Cr3Pt (Pm-3n): theory against experiment

Volume. Calculations give 13.95 Å³/atom with r²SCAN, 13.67 Å³/atom with BEEF-vdW and 13.31 Å³/atom with PBE. Experiment gives 13.03 Å³/atom (diffraction) and 13.08 Å³/atom (diffraction).